Simulation summary

Compound; Symmetry; Case; Method; Remark; Result; measured
Heusler Ni2NbGa; Fm-3m; -; revTPSS; -; a 5.912 Å; a = 5.958 Å (Cu2MnAl type)
Ag2KS3Sb; P-1; -; BLYP; -; formation energy from the elements -0.50 eV per atom; -
Cs3Cu2I5; Pnma; -; BEEF-vdW; -; formation energy from the elements -1.07 eV per atom; -
B4La; P4/mbm; -; vdW-DF-cx; -; "a 7.295 Å; c-axis lattice parameter 4.167 Å"; a = 7.32, c = 4.181 Å (tetragonal)
Y2Fe14B; P42/mnm; -; r²SCANh; -; formation energy from the elements -0.06 eV per atom; -
V2C; Pbcn; -; vdW-DF2; -; "longitudinal sound speed c_l 7.99 km/s; transverse elastic wave velocity 4.30 km/s; Debye temp. 633 K"; VC0.5 (alloy, orthorhombic, Pbcn): Debye temperature = 490 K (calorimetric)
trirutile O6Sb2Zn; -; -; B3LYP; -; calculated band gap 2.74 eV; band gap = 3.38 eV (tri-rutile, single crystal, optical absorption)
rock-salt SrTe; Fm-3m; -; AM05; -; "G_iso 21.1 GPa; tensile modulus (isotropic) 52.2 GPa; isotropic Poisson's ratio 0.241; second-order elastic constant C11 79.7 GPa; second-order elastic constant C12 10.5 GPa; second-order elastic constant C13 10.5 GPa"; -
hcp Cd; -; -; r²SCAN, Reuss's bound, as under hydrostatic pressure; -; K_0 38 GPa; bulk modulus = 42 GPa (powder, high-pressure X-ray diffraction to 174 GPa)
CrGe2LiO6; P21/c; -; RPBE; -; V/N 11.7 Å³/atom; volume = 10.79 Å³/atom (295 K, diffraction)
C15 Ir2Sc; Fd-3m; -; PBE; -; V/N 16.9 Å³/atom; volume = 16.53 Å³/atom (diffraction)
tetragonal BiClO; -; -; RPBE; "it relaxed far from the starting structure; the highest polar mode's"; TO phonon wavenumber at the Brillouin zone centre 477 cm⁻¹; -
BrNaO3; P213; -; revTPSS; -; formation energy from the elements -0.54 eV per atom; formation enthalpy = -342.7 kJ/mol (single crystal)
NaOsO3; Pnma; -; r²SCAN+rVV10; -; cohesive energy 5.13 eV per atom; -
B6BrK3O10; R3m; -; AM05; -; "a 10.144 Å; c-axis lattice parameter 9.013 Å"; a = 10.115, c = 8.859 Å (single crystal)
FeLa4S10Sb2; Pbcm; -; PBE+U; in its own antiferromagnetic order; total magnetic moment per atom 0.00 μB/atom; -
RbSb; P212121; -; AM05; -; formation energy from the elements -0.40 eV per atom; formation enthalpy = -100 kJ/mol, or -0.5182 eV/atom (298.15 K, National Bureau of Standards selected value)
MnO4Pb2; P-421c; -; HSE06; -; calculated minimum direct band gap 2.62 eV; -
CaP2Zn2; P-3m1; -; optB86b-vdW; -; V/N 18.9 Å³/atom; volume = 19.31 Å³/atom (diffraction)
monoclinic Ni3Ta; -; using the r²SCAN-relaxed structure; RPA; -; formation energy from the elements -0.32 eV per atom; -
β-GaLiO2; -; -; r2SCAN; -; static ε_r 6.5; static permittivity = 8.5 (for longitudinal-wave transducer element)
B2Fe2O5; P-1; -; r²SCAN+D3; D3 may have made this false; spin moment per Fe atom 3.38 μB; -
Au2Hf; I4/mmm; -; vdW-DF3-opt2; -; total magnetic moment per atom 0.00 μB/atom; -
B1 ClLi; -; using the r²SCAN-relaxed structure; CAM-B3LYP; -; calculated minimum direct band gap 10.90 eV; band gap = 9.5 eV (approximate, exciton absorption not clearly separated, optical absorption)